First-principles data

Q: What does DFT (r2SCAN) give for Co (Im-3m)?
A: The N(E) within ~0.2 eV of E$_F$ is 0.946 states/eV per atom, the Fermi velocity averaged over the Fermi surface is 4.958 10⁵ m/s, the spin polarization near the Fermi level is -72.04 % and the maximum local spin moment is 2.064 μB.
Experiment gives Co (Im-3m) an ordered moment of 1.7 μB (film, for Co).

Q: What does DFT (PBE) give for Ni$_4$Cd$_3$Si$_3$ (Pm)?
A: The N(E) within ~0.2 eV of E$_F$ is 0.282 states/eV per atom.